crystal & symmetry & system & functional & remark & result & expt. \\
\hline
strontiofluorite (SrF$_{2}$) & - & - & vdW-DF-cx & - & incompressibility 70 GPa & bulk modulus = 69.1 GPa (isothermal, piston-cylinder compression) \\
wolframite-type MnO4W & - & - & r2SCAN+D4 & - & lattice parameter a 4.766 Å; b 5.735 Å; c-axis lattice parameter 4.981 Å; angle β between lattice vectors a and c 90.91 ° & a = 4.83, b = 5.76, c = 4.998 Å (300 K, neutron powder diffraction, on the paper's own axes) \\
Ti3AlC2 & P63/mmc & - & revPBE & the same as without the splitting, since it is a metal in revPBE & highest Γ-point phonon frequency including LO-TO splitting 646 1/cm & - \\
CeRhIn$_{5}$ & P4/mmm & - & optB88-vdW & - & enthalpy of formation -0.4 eV atom⁻¹ & - \\
LaCuOTe & P4/nmm & geometry optimized with r2SCAN & CAM-B3LYP & - & calculated E$_{g}$ 4.9 eV & band gap = 2.3 eV (ZrCuSiAs type) \\
orthorhombic GeS & - & - & HSE06 & - & lattice parameter a 10.826 Å; b 3.597 Å; c-axis lattice parameter 4.497 Å & a = 10.481, b = 3.646, c = 4.299 Å (diffraction, on the paper's own axes) \\
magnetite (Fe$_{3}$O$_{4}$) & - & - & HSE06+D3 & D3 may have made this false & enthalpy of formation -1.8 eV atom⁻¹ & formation enthalpy = -1118.4 kJ/mol, or -1.6559 eV/atom \\
goslarite (ZnSO$_{4}$·7H$_{2}$O) & - & - & HSEsol & - & calculated minimum direct band gap 6.95 eV & - \\
CdI2-type MgI$_{2}$ & - & - & r2SCAN-L & - & mean atomic volume 36 Å³ per atom & volume = 34.18 Å³/atom (150 K, diffraction) \\
orthorhombic LaFeO$_{3}$ & - & - & r2SCAN+U & - & lattice parameter a 5.588 Å; b 7.869 Å; c-axis lattice parameter 5.557 Å & a = 5.56, b = 7.85, c = 5.56 Å (orthorhombic perovskite, 300 K, Pnma setting, neutron powder diffraction, on the paper's own axes) \\
NaInO$_{2}$ & R$\bar{3}$m & - & r2SCAN+D3 & - & mean atomic volume 12 Å³ per atom & - \\
NaCl-type SrS & - & - & PBE & - & highest Γ-point phonon frequency including LO-TO splitting 277 1/cm; ω$_{LO}$(Γ) 277 1/cm & zone-centre LO phonon = 284 cm⁻¹ (NaCl type) \\
L12 CoPt$_{3}$ & - & - & BLYP & - & incompressibility 189 GPa & - \\
NiO & Fm$\bar{3}$m & geometry optimized at the r²SCAN+U level & B3LYP & - & calculated E$_{g}$ 4.4 eV & band gap = 4.0 eV (rock-salt, approximate, gap for the d states) \\
rock-salt HfC & Fm$\bar{3}$m & - & B3LYP & - & aggregate shear modulus 191 GPa; E$_{iso}$ 451 GPa; aggregate Poisson's ratio 0.181; single-crystal elastic constant C11 489 GPa; single-crystal elastic constant C12 109 GPa; single-crystal elastic constant C13 109 GPa & shear modulus = 193 GPa (B1 NaCl), Young's modulus = 428 GPa (nanoindentation), Poisson's ratio = 0.16, C11 = 500 GPa, C12 = 114 GPa (B1 NaCl, 298 K) \\
LiH & Fm-3m & - & MS2 & - & mean atomic volume 8 Å³ per atom & volume = 8.45 Å³/atom (diffraction) \\